- CoCu₂Sn₄ (C2/m): r2SCAN meta-GGA elastic Debye temperature 302.6 K
- CaCdOS (P6₃mc): PBEsol+D3(BJ) elastic constant C13 57.88 GPa, elastic constant C33 113.8 GPa, elastic constant C44 30.27 GPa, Poisson's ratio (Hill average) 0.328, longitudinal speed of sound in a polycrystal 5.163 km/s, transverse speed of sound in a polycrystal 2.612 km/s
- Au₂Lu (P6/mmm): HSE06 hybrid DFT (remark: without LO-TO splitting) highest zone-center phonon frequency 152 cm⁻¹
- Co5SnAs2 (Immm): DFT (PBEsol) (remark: without LO-TO splitting) highest zone-center phonon frequency 329 cm⁻¹
- Gd4BiSbC4 (P4/mmm): r2SCAN meta-GGA lowest optical phonon at the zone centre (negative if imaginary) -405.9 cm⁻¹
- O₂Se (Fdd2): DFT (PBEsol) volume 13.9 Å³ per atom [experiment: O2Se (P42/mbc): volume = 14.65 Å³/atom (173 K, diffraction)]
- BGa₂Mn₂Y₂ (C2/m): HSE06 hybrid DFT density of states within about 0.2 eV of the Fermi level 0.368 states/eV per atom
- B₂CrGaO₆ (R3̄), 120° magnetic spiral: HSE06 hybrid DFT calculated band gap 5.21 eV
- Ag₄SrZn (P6̄m2), (0001) plane strained biaxially by +3%: DFT-LDA density of states within about 0.2 eV of the Fermi level 0.422 states/eV per atom, energy relative to the unstrained cell 12.25 meV/atom, mean in-plane stress, positive in tension 2.985 GPa
- ClFNa (I4/mmm), (110) plane strained biaxially by -0.8%: DFT (PBEsol) volume 16.8 Å³ per atom
- CaGe₂Te₃ (Immm): WC calculated band gap 0.77 eV
- C₁₅H₁₀Se₂ (P1̄): rVV10 mean electron effective mass 2.89 electron masses
- RbTe (P6̄2m), pressurized to 1 GPa: r2SCAN meta-GGA volume 45.4 Å³ per atom
- Ca₂Nb₂O₇ (C2/m): DFT (PBEsol) volume 15.8 Å³ per atom [experiment: Ca2Nb2O7 (Pna21): volume = 12.73 Å³/atom (293 K, diffraction)]
- CoPd₂Zn (P4mm): mBEEF net magnetic moment 0.49 μB per atom
- Pb₃SnTe₄ (C2/m), (001) plane strained biaxially by -0.5%: MS2 hole mass (harmonic mean over directions) 0.092 m_e
- ordered Si₀.₅Sn₀.₅ (P6₃mc): HSE06 hybrid DFT onset of strong absorption (10 per μm) 2.246 eV, reflectance at 589 nm 40.39 %, refractive index at 589 nm 4.471, extinction coefficient at 589 nm 0.261, refractive index at 193 nm 0.925, extinction coefficient at 193 nm 2.582
- NiRu₂Sn (P4/mmm): DFT (PBEsol) lowest optical phonon at the zone centre (negative if imaginary) 58.45 cm⁻¹
- AlInS₂Se (Cmc2₁), +3% (010) biaxial strain, out-of-plane dimension fixed: DD-r2SCANH calculated smallest direct gap 2.924 eV
- Ag₂CeN₂ (P3̄m1), (0001) plane strained biaxially by -2.4%: DFT (PBEsol) volume 14.5 Å³ per atom
- Zr2InN (P63/mmc), +1.6% biaxial strain in the (0001) plane: HSE06 hybrid DFT (remark: doubtful) energy relative to the unstrained cell 6.969 meV/atom
- CoFe₈Ni (P3m1): rMS-RPBEl density of states within about 0.2 eV of the Fermi level 1.004 states/eV per atom, spin polarisation near the Fermi level -69.61 %, largest spin moment on one atom 2.698 μB
- ordered Mo₀.₃₇₅W₀.₆₂₅ (Im3̄m): r2SCAN meta-GGA volume 15.8 Å³ per atom
- Heusler Co₂SnZr: DFT (PBEsol) net magnetic moment 0.50 μB per atom [experiment: saturation moment per atom = 0.45 μB (polycrystal, SQUID magnetometry)]
- Ag₂Se₂SiTe₂Zn (C2): HSE06 hybrid DFT (remark: doubtful) hole mass (harmonic mean over directions) 0.317 m_e
- TaCoSi (Cmcm): r2SCAN meta-GGA calculated band gap 0.00 eV
- Nb2MnAu9 (P4/mmm): PET-OMat-S (machine-learned potential) lowest optical phonon at the zone centre (negative if imaginary) 24.48 cm⁻¹
- AgAlSe₂ (P4̄m2), +3% (001) biaxial strain, out-of-plane dimension fixed: HSE06 hybrid DFT mean distance to the nearest neighbour 2.520 Å, shortest distance from Al to its first shell of neighbours 2.455 Å, longest distance from Al to its first shell of neighbours 2.455 Å
- CaInLaTe₃ (Cmcm): BEEF-vdW calculated band gap 1.07 eV
- C11b Cr2Al (I4/mmm), at 4 GPa: DFT-LDA calculated band gap 0.00 eV
- Cl₅Rb₂SeV (I4mm): r2SCAN meta-GGA (remark: doubtful) hole mass (harmonic mean over directions) 1.521 m_e
- Sn3Zn3SeTe5 (P2/m): DFT-LDA volume 25.7 Å³ per atom